Calculated properties

monoclinic Sr2Ag2ZrSe5 in #12 / r2SCAN / formation enthalpy -1.44 eV/atom
orthorhombic TiTaNi2Al4 in #25 / LDA / formation enthalpy -0.34 eV/atom
tetragonal Y5SnS4 in #87 / MACE-MPA-0 (machine-learned potential) / formation enthalpy -1.72 eV/atom
orthorhombic ordered In0.6Al0.4As0.8Sb0.2 in #44 / r2SCAN / formation enthalpy -0.41 eV/atom
monoclinic LuWN3 in #15 / rSCAN (remark: doubtful: it includes the strain energy of another functional's geometry) / formation enthalpy -1.19 eV/atom
hexagonal AmCl3 (americium(III) chloride) in #176 / PBEsol / formation enthalpy -2.07 eV/atom; vs experimental value: formation enthalpy = -978 kJ/mol (solution calorimetry)
hexagonal ScNi3Ga2 in #194 / r2SCAN / formation enthalpy -0.56 eV/atom
tetragonal ordered Al2Sn0.5Si0.5Se in #82 / rSCAN / formation enthalpy -0.34 eV/atom
cubic TiAuAl in #216 / PET-OMAD-S (machine-learned potential) / formation enthalpy -0.45 eV/atom
monoclinic In3Ga3STe5 in #8, sheet, 1-layer-thick film / LDA (remark: doubtful: it includes the strain energy of another functional's geometry) / formation enthalpy -0.31 eV/atom
orthorhombic Sr3SiO in #62 / rMS-RPBEl (remark: doubtful: it includes the strain energy of another functional's geometry) / formation enthalpy -1.24 eV/atom
monoclinic TiCoSi in #11 / LDA (remark: doubtful: it includes the strain energy of another functional's geometry) / formation enthalpy -0.89 eV/atom
tetragonal PdZn8 in #139 / LDA (remark: doubtful: it includes the strain energy of another functional's geometry) / formation enthalpy -0.13 eV/atom
monoclinic NbSn2Se3S3 in #8 / LDA (remark: doubtful: it includes the strain energy of another functional's geometry) / formation enthalpy -0.57 eV/atom
SrYPt2P2 in P-3m1 / r2SCAN / formation enthalpy -1.41 eV/atom
orthorhombic BaSr2Pd2 in #36 / r2SCAN / formation enthalpy -0.50 eV/atom
Fe4Ni5PtCu2 in I4/mmm / GAM (remark: doubtful: it includes the strain energy of another functional's geometry) / formation enthalpy -0.03 eV/atom
monoclinic ordered AlSiTe0.5Se0.5 in #10 / MS2 (remark: doubtful: it includes the strain energy of another functional's geometry) / formation enthalpy -0.43 eV/atom
tetragonal Y5Au4Al in #123 / HSE06 (remark: doubtful: it includes the strain energy of another functional's geometry) / formation enthalpy -0.82 eV/atom
Ni10Al2SeS3 in Amm2 / mBEEF (remark: doubtful: it includes the strain energy of another functional's geometry) / formation enthalpy -0.47 eV/atom
orthorhombic Co4NiAl3 in #65 / PBEsol / formation enthalpy -0.43 eV/atom
Na4InBr5 in I4/m / TM (remark: doubtful: it includes the strain energy of another functional's geometry) / formation enthalpy -1.51 eV/atom
MgZn2P2 in P-3m1 / HSE06 / formation enthalpy -0.47 eV/atom
tetragonal Sr2Pt4NiGe3 in #115 / HSE06 / formation enthalpy -0.75 eV/atom